Simulation summary

Q: What does PBEsol give for H-phase Ti2CS (pressurized to 5 GPa)?
A: The electrical resistivity at 300 K is 13.4 micro-ohm cm.
In the lab, Ti2CS (211 MAX phase, P63/mmc) at ambient pressure shows a resistivity of 52 μΩ cm (300 K).

Task: estimate the HSE06@PBE result for AlBN2 (space group R3m, rhombohedral) ((0001) biaxial strain, ε = -1.6%).
Answer: calculated Eg (direct) 5.280 eV

Task: estimate the r2SCAN result for Ti3AlGe (space group Pm-3m, cubic).
Answer: intraband plasma frequency ωp (isotropic average) 2.453 eV, direction-averaged ρλ 18.08 10⁻¹⁶ Ω m² and Voigt-Reuss-Hill Poisson ratio ν_VRH 0.306

Task: estimate the PBE result for KAu2 (space group P6/mmm, hexagonal).
Answer: electronic density of states near the Fermi level (within about 0.2 eV) 0.210 states/eV per atom and average Fermi velocity 10.13 10⁵ m/s

Q: What does LDA give for CdAs2O6 (space group P-31m, trigonal)?
A: The volume is 10.9 Å^3/atom.
Experimentally, CdAs2O6 (P-31m) has a volume of 10.91 Å³/atom (293 K, diffraction).

Task: estimate the GW (G0W0 from PBE) result for stishovite (SiO2) (space group P42/mnm, tetragonal) (uniaxial [110] strain of -3.6%).
Answer: calculated Eg (direct) 8.426 eV
Measurements on unstrained SiO2 (P42/mnm) find an optical gap of 8.75 eV (single crystal, 290 K, optical absorption threshold).

Task: estimate the PET-OMAD-S (machine-learned potential) result for ZnSiN2 (space group P3m1, trigonal) ((10-10) biaxial strain, ε = -1%).
Answer: volume 10.3 Å^3/atom

Q: What does PBE give for ZrWTi2C4 (space group I-4m2, tetragonal)?
A: The calculated energy band gap is 0.00 eV.

Q: What does r2SCAN give for AlBPSb (space group P3m1, trigonal)?
A: The ΔEf is -0.15 eV/atom.

Task: estimate the PBEsol result for wurtzite ZnO (space group P63mc) (+3.6% biaxial strain in the (0001) plane).
Answer: wavenumber of the lowest-lying optical phonon at the Brillouin zone centre (negative if imaginary) 95.38 cm^-1, mean phonon thermal conductivity κph at a temperature of 300 K 40.23 W/(m·K), phonon thermal conductivity perpendicular to the c-axis at 300 K 40.58 W/(m·K), lattice thermal conductivity parallel to c (300 K) 39.55 W/(m·K) and average lattice thermal conductivity of the isotopically pure crystal at 300 K 43.23 W/(m·K)
Experimentally, unstrained ZnO (P63mc) has a thermal conductivity of 54 W/(m K) (300 K, handbook value) and a thermal conductivity of 54 W/(m K) (single crystal, along c, 300 K). Experimentally, unstrained ZnO (wurtzite, P63mc) has a thermal conductivity of 60 W/(m K) (in the basal plane).

Task: estimate the PBEsol result for AlNbC (space group R3m).
Answer: electrical resistivity at 300 K 16.8 micro-ohm cm

Task: estimate the PBE result for rock salt NbC.
Answer: electronic density of states near the Fermi level (within about 0.4 eV) 0.372 states/eV per atom, intraband plasma frequency ωp (isotropic average) 7.439 eV and direction-averaged ρλ 7.189 10⁻¹⁶ Ω m²

Q: What does PBEsol give for Ga2Ge (space group I4/mcm, tetragonal)?
A: The wavenumber of the lowest-lying optical phonon at the Brillouin zone centre (negative if imaginary) is -26.61 cm^-1.

Q: What does SevenNet-0 (machine-learned potential) give for In2BPAs2 (space group I-4m2, tetragonal)?
A: The compression modulus is 59 GPa.

Task: estimate the PET-OMAD-S (machine-learned potential) result for ilmenite NaNbO3.
Answer: compression modulus 79 GPa
In the lab, NaNbO3 (Pbcm) shows a bulk modulus of 157.5 GPa (298 K).

Task: estimate the LAK result for ordered LiBr0.25Cl0.75 (space group Pm-3m, cubic).
Answer: energy relative to the composition-weighted average of LiCl and LiBr in their Fm-3m forms 13.88 meV atom⁻¹

Task: estimate the LDA result for CaMg2Bi2 (space group P-3m1, trigonal) (pressurized to 4 GPa).
Answer: calculated energy band gap 0.52 eV

Q: What does PBEsol give for InAl2P2As (space group P3m1, trigonal)?
A: The mass per unit volume is 3.702 g/cm³, the average distance from each atom to its closest neighbor is 2.418 angstrom, the a is 4.012 angstrom, the c-axis lattice parameter is 9.835 angstrom and the Al-site bond length averaged over the 4 nearest neighbours is 2.432 angstrom.

Task: estimate the GW (G0W0 from PBE) result for zinc blende CdS (space group F-43m, cubic) ((001) biaxial strain, ε = +2.4%).
Answer: calculated energy band gap 1.78 eV
As measured, unstrained CdS (sphalerite, F-43m) has a band gap of 2.42 eV (298 K).

Task: estimate the PBEsol result for antifluorite Na2O (pressurized to 5 GPa).
Answer: a 5.385 angstrom, mass per unit volume 2.637 g/cm³, average distance from each atom to its closest neighbor 2.332 angstrom, smallest first-neighbour distance of sodium 2.332 angstrom, largest Na–ligand distance in the first coordination shell 2.332 angstrom and relative volume change -8.168 %
When Na2O (Fm-3m) at ambient pressure is measured, the density is 2.36 g/cm³. When Na2O (fluorite, Fm-3m) at ambient pressure is measured, a = 5.55 Å (X-ray diffraction).

Q: What does GW (G0W0 from LDA) give for SrMg2Sb2 (space group P-3m1, trigonal)?
A: The calculated Eg (direct) is 2.121 eV.

Task: estimate the PET-OMAD-S (machine-learned potential) result for ordered Ba0.25Sr0.75O (space group Pm-3m, cubic).
Answer: volume 18.0 Å^3/atom

Task: estimate the PET-OMat-S (machine-learned potential) result for nickeline (NiAs) (space group P63/mmc) (-1% biaxial strain in the (11-20) plane).
Answer: volume 14.3 Å^3/atom
When unstrained NiAs (P63/mmc) is measured, the volume is 14.07 Å³/atom (diffraction).

Task: estimate the GLLB-SC result for ordered Ga0.5Al0.5N (space group R3m, rhombohedral) (pressurized to 3 GPa).
Answer: hole effective mass mh* harmonically averaged over directions 0.580 m_e

Q: What does rev-vdW-DF2 give for C (space group R-3m, rhombohedral) ((0001) plane strained biaxially by -3%, remaining dimensions unchanged)?
A: The average distance from each atom to its closest neighbor is 1.380 angstrom, the smallest first-neighbour distance of carbon is 1.380 angstrom and the largest C–ligand distance in the first coordination shell is 1.380 angstrom.

Q: What does r2SCAN give for MgAlSi (space group P4/nmm, tetragonal)?
A: The ρ0λ along c is 18.92 10⁻¹⁶ Ω m².

Q: What does PBE0 give for zinc-blende SiGe (space group F-43m) (at 1.5 GPa)?
A: The calculated energy band gap is 1.84 eV.
Experimentally, Si0.5Ge0.5 (alloy, amorphous) has an optical gap of 1.45 eV (film, hydrogenated a-Si,Ge:H, about 50 at.% Ge, glow discharge, Tauc plot).

Q: What does PBE0 give for GaSb (uniaxial [111] strain of +2.25%)?
A: The calculated energy band gap is 1.34 eV.
In the lab, unstrained GaSb (cubic, F-43m) shows a band gap of 0.7 eV (300 K).

Task: estimate the r2SCAN result for PtGe (space group P63/mmc, hexagonal) (at the lattice parameters of PtSn).
Answer: electronic density of states near the Fermi level (within about 0.2 eV) 0.508 states/eV per atom and average Fermi velocity 7.186 10⁵ m/s

Task: estimate the PW91 result for half-Heusler ZrNiSn.
Answer: calculated Eg (direct) 0.867 eV
When it is measured, the smallest direct gap is 1.0 eV (half-Heusler, single crystal, optical reflectivity with Kramers-Kronig analysis).

Q: What does HSE06 give for InAl2P3 (space group P3m1, trigonal)?
A: The calculated Eg (direct) is 2.812 eV.

Q: What does PBEsol give for ordered Al0.25Sc0.25In0.5N (space group R-3m, rhombohedral) (remark: without LO-TO splitting)?
A: The highest-frequency Γ mode without LO–TO splitting is 633 cm^-1.